Calculations on Zn substituting for Cd (next to 4 S) in Cd3S2Se (space group Pmn21) (1 in 12) with HSE06 yield a calculated largest energy gap near the Fermi level of 1.709 eV and a calculated HOMO-LUMO energy gap ΔE<sub>HL</sub> of 1.709 eV. With r2SCAN50, we obtain for TaMnCa<sub>2</sub>O<sub>6</sub> (space group P2<sub>1</sub>/m) (remark: doubtful) a calculated largest energy gap near the Fermi level of 5.694 eV. With LC-ωPBE, we obtain for a Sb-for-Te substitution (next to 3 Na, 1 Sr and 2 Th) in ThSrNa<sub>2</sub>Te<sub>4</sub> (space group P2/m) (site fraction 1/16) (remark: doubtful) a calculated largest energy gap near the Fermi level of 5.384 eV. With PBEsol, we obtain for AuAgBaS<sub>2</sub> (space group C2/m) a calculated largest energy gap near the Fermi level of 0.518 eV and a calculated HOMO-LUMO energy gap ΔE<sub>HL</sub> of 0.518 eV. With HSE06, we obtain for wurtz-stannite ZnCu<sub>2</sub>SiS<sub>4</sub> a calculated largest energy gap near the Fermi level of 2.644 eV and a calculated HOMO-LUMO energy gap ΔE<sub>HL</sub> of 2.644 eV. When it is measured, the band gap is 2.97 eV (wurtz-stannite, 300 K, indirect). With DD-r2SCANH, we obtain for NbLaO<sub>4</sub> (space group I4<sub>1</sub>/a) a calculated largest energy gap near the Fermi level of 6.715 eV and a calculated HOMO-LUMO energy gap ΔE<sub>HL</sub> of 6.715 eV. As measured, NbLaO4 (monoclinic fergusonite, C2/c) has a band gap of 4.35 eV (powder, UV-vis diffuse reflectance). Calculations on PbCs<sub>2</sub>F<sub>6</sub> (space group P-3m1) with HSE06 yield a calculated largest energy gap near the Fermi level of 5.799 eV and a calculated HOMO-LUMO energy gap ΔE<sub>HL</sub> of 5.799 eV. Calculations on a neutral Cd-on-Pb antisite (site 2 of 2) in Pb3Cd2S5 (space group C2/m) (30-atom cell) with HSE06 yield a calculated largest energy gap near the Fermi level of 1.925 eV and a calculated HOMO-LUMO energy gap ΔE<sub>HL</sub> of 1.925 eV. With HSE06, we obtain for a Cl-for-Se substitution (3-fold site) in γ-Sr<sub>2</sub>GeSe<sub>4</sub> (site fraction 1/16) a calculated largest energy gap near the Fermi level of 1.232 eV, a calculated HOMO-LUMO energy gap ΔE<sub>HL</sub> of 1.232 eV, a total spin moment per cell of 1 Bohr magnetons and a maximum local spin moment of 0.247 Bohr magnetons. Measurements on undoped Sr2GeSe4 (Ama2) find a band gap of 2.0 eV (optical). With HSE06, we obtain for Bi<sub>2</sub>S<sub>3</sub>O<sub>12</sub> (space group C2/c) a calculated largest energy gap near the Fermi level of 6.027 eV and a calculated HOMO-LUMO energy gap ΔE<sub>HL</sub> of 6.027 eV. With DD-r2SCANH, we obtain for InZnRbAs<sub>2</sub> (space group C2/m) a calculated largest energy gap near the Fermi level of 1.308 eV and a calculated HOMO-LUMO energy gap ΔE<sub>HL</sub> of 1.308 eV. With DD-RSH-CAM, we obtain for a Hf-for-vanadium substitution in wolframite-type VInO<sub>4</sub> (site fraction 1/4) a calculated largest energy gap near the Fermi level of 2.729 eV, a calculated HOMO-LUMO energy gap ΔE<sub>HL</sub> of 2.729 eV, a total spin moment per cell of 1 Bohr magnetons and a maximum local spin moment of 0.534 Bohr magnetons. With DD-r2SCANH, we obtain for RaHN (space group I4mm) a calculated largest energy gap near the Fermi level of 2.408 eV and a calculated HOMO-LUMO energy gap ΔE<sub>HL</sub> of 2.408 eV. With HSE06, we obtain for HgCd<sub>2</sub>STe<sub>2</sub> (space group I-4m2) a calculated largest energy gap near the Fermi level of 0.826 eV and a calculated HOMO-LUMO energy gap ΔE<sub>HL</sub> of 0.826 eV. With vdW-DF-cx, we obtain for ordered ZnCl<sub>1.5</sub>Br<sub>0.5</sub> (space group Pmm2) a calculated largest energy gap near the Fermi level of 3.030 eV and a calculated HOMO-LUMO energy gap ΔE<sub>HL</sub> of 3.030 eV. Calculations on a Sb-for-Te substitution (site 2 of 3) in Zn<sub>5</sub>HgTe<sub>6</sub> (space group P-4m2) (site fraction 1/12) with r2SCAN+SOC yield a calculated largest energy gap near the Fermi level of 0.837 eV and a calculated HOMO-LUMO energy gap ΔE<sub>HL</sub> of 0.000 eV. With HSE06, we obtain for a Sn-for-As substitution in In<sub>6</sub>P<sub>5</sub>As (space group Pm) (site fraction 1/4) a calculated largest energy gap near the Fermi level of 0.710 eV and a calculated HOMO-LUMO energy gap ΔE<sub>HL</sub> of 0.000 eV. With HSE06+D3, we obtain for a neutral vacant S site (site 2 of 2) in ordered AlSCl<sub>0.5</sub>Br<sub>0.5</sub> (space group Cm) (simulation box of 36 atoms) a calculated largest energy gap near the Fermi level of 3.166 eV and a calculated HOMO-LUMO energy gap ΔE<sub>HL</sub> of 3.166 eV. Calculations on a Co-for-B substitution in BN (space group F-43m) (Co doping level: 3.7%) with HSE06 (remark: doubtful) yield a calculated largest energy gap near the Fermi level of 2.171 eV. In experiments on undoped BN (cubic (zincblende), F-43m), the band gap is 6.0 eV (indirect). Calculations on Ru substituting for Ta (6-fold site) in LiSrHTa2O7 (space group Ama2) (25% Ru) with HISS (remark: doubtful) yield a calculated largest energy gap near the Fermi level of 2.039 eV. Calculations on a Se-for-S substitution in Al<sub>2</sub>SiS (space group I-42d) (Se doping level: 10%) with LDA yield a calculated largest energy gap near the Fermi level of 1.045 eV and a calculated HOMO-LUMO energy gap ΔE<sub>HL</sub> of 1.045 eV. Calculations on In substituting for Zn in chalcopyrite ZnSnP2 (space group I-42d) (25% In) with TASK yield a calculated largest energy gap near the Fermi level of 1.431 eV and a calculated HOMO-LUMO energy gap ΔE<sub>HL</sub> of 0.000 eV. Experiment gives undoped ZnSnP2 (I-42d) a band gap of 1.45 eV (298 K). With HSE06, we obtain for Cs<sub>2</sub>PoCl<sub>2</sub>Br<sub>4</sub> (space group I4/mmm) a calculated largest energy gap near the Fermi level of 3.580 eV and a calculated HOMO-LUMO energy gap ΔE<sub>HL</sub> of 3.580 eV. Calculations on Sb substituting for Ge (site 1 of 3) in a sheet of Ge4SSe3 (1 in 16) with HSE06 (remark: doubtful: the k-mesh, or the interpolation on it, may be too coarse) yield a calculated largest energy gap near the Fermi level of 0.668 eV, a total spin moment per cell of 1 Bohr magnetons and a maximum local spin moment of 0.347 Bohr magnetons.